Computed values

When Mn2SeTe (P3m1) (on the lattice of Cd2SeTe) is calculated with optB88-vdW, the net magnetic moment μ is 2.5 Bohr magnetons per atom.

We ran BEEF-vdW on Mg$_{3}$Y$_{3}$Au$_{2}$Cu (P-62m, no. 189) and found that its calculated band gap is 0.0 eV.

When stishovite (SiO2) (P42/mnm) is calculated with RPA@r²SCAN, the E − E(C2/m) is -51.94 meV/atom.

We ran PET-OMat-S (machine-learned potential) on CaPb$_{4}$S$_{5}$ (I4/m, no. 87) and found that its elastic modulus C$_{44}$ is 17.69 GPa, its ν$_{VRH}$ is 0.274, its polycrystalline longitudinal sound velocity is 3.747 km s⁻¹, its transverse sound velocity v$_{t}$ of the polycrystalline aggregate is 2.090 km s⁻¹ and its Debye characteristic temperature from elastic data is 232.5 K.

We ran r²SCAN on NiPd3Au3Al (C2) and found that its configurational energy (C2/c ordering taken as zero) is -7.904 meV/atom.

When BaCa2Sc4O9 (R-3m) is calculated with PBEsol, the harmonic mean of the directional hole effective masses is 1.340 m_0.

We ran r²SCAN on pyrite IrO$_{2}$ (at 5 gigapascals) and found that its volume is 10 Å3/atom. In the lab, IrO2 (P42/mnm) at ambient pressure shows a volume of 10.68 Å³/atom (diffraction).

We ran HSE06+BSE on KNbO$_{3}$ (P4mm, no. 99) (+2% biaxial strain parallel to (110), zero out-of-plane strain) and found that its E$_{b}$ (lowest direct exciton) is 0.496 eV, its lowest optically allowed excitonic transition energy is 3.227 eV and its BSE refractive index at 589 nm is 2.380. Measurements on unstrained KNbO3 (Amm2) find a refractive index of 2.33 (at 633 nm).

When ordered MgSn$_{0.5}$Si$_{0.5}$N$_{2}$ (I-42m, no. 121) is calculated with HSE06, the calculated band gap is 2.7 eV.

When Ca$_{3}$Ga$_{4}$Si$_{2}$ (C2/m, no. 12) (uniaxial strain ε = -1% along [100]) is calculated with r²SCAN, the maximum distance from Ga to its first-shell neighbors is 2.413 Å and the mean strain normal to the load axis is 0.172 %.

We ran PBEsol on Sr$_{4}$Mg$_{5}$La (P4/mmm, no. 123) and found that its volume is 34 Å3/atom.

We ran r²SCAN on Li3NbO4 (I-43m) and found that its volume is 9 Å3/atom. When it is measured, the volume is 9.30 Å³/atom (295 K, diffraction).